Computed values

Calculations on RhSbS in P213 with SCAN yield a calculated lowest direct bandgap of 1.393 eV. Calculations on cubic spinel Ge3N4 (uniaxial strain ε = +1% along [001]) with hybrid DFT (HSE06) yield a calculated lowest direct bandgap of 3.431 eV, an elastic strain energy of 0.950 meV per atom and a stress along the uniaxial loading direction (positive for tension) of 3.100 GPa. Calculations on TiVMoPt in F-43m with DFT (PBEsol) yield a Debye characteristic temperature from elastic data of 392.8 K. With DFT (r2SCAN), we obtain for Zr2Zn3Al in Pmm2 a cell volume per atom of 17.2 Å^3/atom. In the lab, unstrained MgAl2O4 (Fd-3m) shows a volume of 9.42 Å³/atom (diffraction). With DFT (r2SCAN), we obtain for MgAl2O4 spinel ((111) in-plane biaxial strain of -1.6%) a cell volume per atom of 9.2 Å^3/atom. With hybrid DFT (HSE06), we obtain for Ba2Au2Sn in Immm ((100) in-plane biaxial strain of -3%) a lowest optical phonon frequency at Γ (imaginary shown as negative) of 54.72 1/cm. Calculations on Cs3AgBr2 in I4/mmm with DFT (r2SCAN) yield a calculated lowest direct bandgap of 1.835 eV. Calculations on Cs4Au2SbAs in Amm2 with r2SCAN+rVV10+SOC yield a cell volume per atom of 37.9 Å^3/atom. Calculations on Cs2Sr2AsBi in P4mm with DFT (PBEsol) yield a cell volume per atom of 44.0 Å^3/atom. With DFT (r2SCAN), we obtain for In3GaAl2As6 in P3m1 a CBM effective mass of 0.06 m_e. With hybrid DFT (HSE06), we obtain for Y3Co2Ga in P4/mmm a lowest optical phonon frequency at Γ (imaginary shown as negative) of 84.65 1/cm. Calculations on In4N2PAs in Pm with DFT (PBEsol) (remark: without LO-TO splitting) yield a highest optical phonon frequency at Γ of 490 1/cm.